DFT (LDA) gives Pt2NiPdGe4 (Pm) (1 + 1 superlattice) a calculated bandgap of 0.00 eV. DFT (LDA) gives BaSrTiSnO6 (P4/mmm, no. 123) (2/2 superlattice) an atomic volume of 12.7 Å3/atom. DFT (r2SCAN) gives rhombohedral Sb (remark: doubtful: the k-mesh, or the interpolation on it, may be too coarse) a DOS near EF (about ±0.4 eV) of 0.135 states/eV per atom. DFT (PBE) gives half-Heusler TiNiSi an atomic volume of 14.4 Å3/atom. In the lab, TiNiSi (Pnma) shows a volume of 13.19 Å³/atom (diffraction).